PBE predicts that BaZrAl4Ge4 (P2/m) (-0.5% biaxial strain in the (001) plane) (remark: doubtful) has a ΔE vs. the undeformed cell of 0.279 meV per atom. PBEsol predicts that In₂GaAs₃ (P3m1) (biaxially strained by +4.5% in the (0001) plane, cell otherwise fixed) has a mean NN distance of 2.606 Å, a minimum first-shell coordination distance d_min of In of 2.671 Å and a longest In bond length in the first coordination shell of 2.687 Å. PBE+D3(BJ) gives ZnSn3O4 (P4mm) (on the lattice of CdSn3O4) an average electron effective mass of 0.49 m₀. As measured, PdFeCoNi (alloy, Fm-3m) has a saturation moment per atom of 1.453 μB (50 K, isothermal magnetization). PBEsol predicts that PdFeCoNi (Pmm2) has a magnetization M of 1.35 μB/atom.